## AlGa2P2As (Imm2, #44)
GGA-PBEsol results
lowest Γ-point phonon frequency excluding acoustic modes (imaginary reported as negative): 92.88 1/cm
⟨ε_∞⟩: 10.45
mean phonon thermal conductivity κ_ph at a temperature of 300 K: 36.57 W/mK
direction-averaged lattice contribution to the thermal conductivity at room temperature with every element isotopically pure: 37.40 W/mK
direction-averaged n(0): 3.233

## MnAu5 (P-62m), at 3 GPa
GGA-PBEsol results
mean density of states in a window of roughly ±0.2 eV centred on E_F: 0.433 states/eV per atom
DOS spin polarization near E_F: -31.00 %
highest spin magnetic moment among all atomic sites: 4.052 μ_B

## dicopper oxide (Cmcm, #63)
r2SCAN+rVV10 results
calculated lowest direct band-gap energy E_dir: 1.267 eV
experiment: Cu2O (cuprite, Pn-3m): band gap = 2.17 eV (single crystal, 1.2 K, optical absorption)

## fluorite-type iron disilicide, under biaxial strain of +0.5% in the (111) plane
r2SCAN-L results
cell volume per atom: 13 Å3/atom
experiment: unstrained FeSi2 (P4/mmm): volume = 12.47 Å³/atom (diffraction)

## AlBN2 (P-4m2, #115), under biaxial strain of +2% in the (001) plane
GGA-PBEsol results
calculated energy gap: 2.6 eV

## PtNiRh4La2B2 (I4/mmm, #139)
HSE06 hybrid DFT results
lowest Γ-point phonon frequency excluding acoustic modes (imaginary reported as negative): 62.21 1/cm

## Cr2MoFe (Fm-3m), on the lattice of V2MoFe
GGA-PBEsol results
remark: without LO-TO splitting
maximum zone-center phonon frequency (no LO-TO splitting): 233 1/cm

## Mg2Be2Se3S (Cm, #8)
r2SCAN meta-GGA results
remark: doubtful
harmonic mean of the directional hole effective masses: 0.557 mₑ

## yttrium copper telluride Y2Cu2Te (P-6m2, #187)
DFT-LDA results
cell volume per atom: 22 Å3/atom

## sodium tetrachlorozincate (Cmmm, #65)
r2SCAN+D3(BJ) results
remark: without LO-TO splitting
maximum zone-center phonon frequency (no LO-TO splitting): 248 1/cm

## Na2GeN2 (I4/mmm, #139), under biaxial strain of +1.5% in the (100) plane
HSE06 hybrid DFT results
lowest Γ-point phonon frequency excluding acoustic modes (imaginary reported as negative): 98.91 1/cm

## RuCo2NiSi8 (P4/mmm)
BLYP results
remark: doubtful
mean density of states in a window of roughly ±0.4 eV centred on E_F: 0.354 states/eV per atom